DFT results

At the Boltzmann equation in the hybrid HSE06 level, zinc-blende beryllium telluride shows a wave-like tunneling fraction of κ_L at 300 K from the Boltzmann transport equation with HSE06 of 0.00 %, a lattice thermal conductivity anisotropy ratio κ_max/κ_min at 300 K (BTE, HSE06) of 1.00, a lattice thermal conductivity along the least conductive direction at 300 K (BTE, HSE06) of 87.15 W/m·K, an avg. phonon linewidth/frequency (300 K, BTE, HSE06) of 0.20 % and an average lattice thermal conductivity at 300 K (HSE06) of 87.1 W/m·K.
According to HSEsol, TiSn2O4 (P4_2/mbc) has a calculated band gap E_g of 1.89 eV. In the lab, it shows an optical gap of 1.5 eV (roughly, the onset of the photovoltage, at an unstated temperature, by surface photovoltage spectroscopy, on a powder).
According to r²SCAN, the (210) surface of HfGe (Pnma) has a work function φ of 4.17 eV.
According to r2SCAN+rVV10, zinc-blende calcium monotelluride has a crystal density of 3.19 g/cm³, a ΔE vs. competing phases of 330 meV/atom and a cohesive energy per atom of 3.96 eV atom⁻¹. Measurements on CaTe (B1, Fm-3m) find a density of 4.33 g/cm³. Measurements on CaTe (Fm-3m) find a cohesive energy of 662 kJ/mol (heats of formation).
According to GGA-PBEsol, a (101) slab of Ti3Si (P4_2/n) has a surface energy per unit area of 2.18 J/m².
According to r²SCAN, NdCu3Ni4O12 (Im-3) has an E_form of -1.29 eV atom⁻¹.
At the r²SCAN level, a (102) slab of TaNb12In3 (Pmmm) shows a work function φ of 3.85 eV.
At the r²SCAN level, InAsTe3 (P2_1/c) shows an E_form of -0.14 eV atom⁻¹.
According to r²SCAN, a (11-1) slab of Cd2Zn2Te3Se (C2) has a surface energy per unit area of 0.30 J/m².
At the r²SCAN level, Ti3Sn2O10 (P-42_1m) shows a crystal density of 5.40 g/cm³, a ΔE vs. competing phases of 26 meV/atom and a cohesive energy per atom of 5.98 eV atom⁻¹.
At the r²SCAN level, Mg2IrAl (F-43m) shows a width of the spectral range with hyperbolic behavior of 0.00 eV, a chroma in the L*a*b* color space of 5, a color coordinate L* of 67, an a* of 2, a b* value of -4 and a lowest plasma energy ħω_p over all polarisations of 6.60 eV.
According to r2SCAN+U, NaFeSnO4 (Pnma) has a rigidity modulus of 69 GPa and an E-modulus of 176 GPa.
At the derived from AMSET without the carriers' screening of phonons (r2SCAN's bands fitted to HSE06's, with spin-orbit coupling), and from the phonons' Boltzmann equation (r2SCAN) level, Ba4In6O13 (Iba2) shows a p-type zT_max at 900 K with κ_lat extrapolated from 300 K of 0.179.
At the r²SCAN level, Eu2AsI (R-3m) shows an E_form of -1.67 eV atom⁻¹.
According to r²SCAN, the (213) surface of scheelite-type AgTcO4 (I41/a) has a surface energy per unit area of 0.28 J/m².
At the HSE level, Ag2BeSnSe4 (I-42m) shows a minimum vertical separation between the two lowest conduction bands near the CBM (HSE06, up to 5 eV) of 1.73 eV.